Crystal, Space group, System, measured, Theory, Result
TiCoNiSi6, P3m1, "+2% [1-100] uniaxial strain, lateral dimensions fixed", -, GGA-PBEsol, elastic strain energy 3.878 meV per atom; uniaxial tensile stress (negative in compression) 4.643 GPa
VNiSi, F-43m, -, -, SevenNet-l3i5 (machine-learned potential), average volume per atom 14 Å³/atom
Mn2BiAs, P-6m2, -, -, GGA-PBEsol, average volume per atom 18 Å³/atom
ordered Ga0.5Sc0.5N, C2/m, -, -, revPBE, formation energy from the elements -0.8 eV atom⁻¹
GaAl3N4, Pm, Pm order with 42% unlike pairs, -, GGA-PBEsol, lattice parameter a 5.418 Å; b-axis lattice constant 3.130 Å; cell length c 10.09 Å; ρ_calc 4.014 g/cm³; average distance from each atom to its closest neighbor 1.897 Å
PbSb, P-6m2, in the unit cell of PbBi, "unstrained PbSb (phase not stated): band gap = 0 eV (a metal, no gap)", TPSS, calculated band gap 0.0 eV
Mn2Co2N, Cmmm, +4.5% shear deformation between [010] and [100], -, GGA-PBEsol, average distance from each atom to its closest neighbor 1.880 Å; shortest N–X distance (X in the first shell) 1.857 Å; distance from nitrogen to the furthest atom in its first coordination sphere 1.915 Å
Pd2CoNiSn2Si2, Pm, -, -, GGA-PBE, average volume per atom 16 Å³/atom
ordered IrAl0.25Ga0.75, Im-3m, -, -, GGA-PBEsol, calculated band gap 0.0 eV
Zr6MnTe2, P-62m, biaxially strained by -1.5% in the (10-10) plane, -, GGA-PBE, cell length c 3.583 Å; ρ_calc 7.513 g/cm³; average distance from each atom to its closest neighbor 2.806 Å; shortest Zr–X distance (X in the first shell) 2.601 Å; distance from zirconium to the furthest atom in its first coordination sphere 3.583 Å; out-of-plane strain ε⊥ for the (10-10) orientation 1.399 %
AuAgGa2, Fm-3m, -, -, revPBE, density of states within about 0.2 eV of the Fermi energy 0.358 states/eV per atom; average vF 11.63 10⁵ m/s
Ge2ZrTiO6, Fm-3m, -, -, HSEsol, calculated minimum vertical band gap 2.717 eV
WTi3O8, Cmmm, -, -, GGA-PBEsol, magnetization M 0.0 μB/atom
ZrCo6Ge6, P6/mmm, -, "a = 5.061, c = 7.808 Å (single crystal, X-ray diffraction), density = 8.45 g/cm³", GGA-PBE, lattice parameter a 5.068 Å; cell length c 7.779 Å; ρ_calc 8.451 g/cm³; average distance from each atom to its closest neighbor 2.458 Å
sodium niobium oxide (NaNbO3), Pm-3m, -, volume = 12.24 Å³/atom (diffraction), LDA, average volume per atom 12 Å³/atom
cubic double perovskite Ba2BiTaO6, -, -, -, r²SCAN, me* 0.77 m₀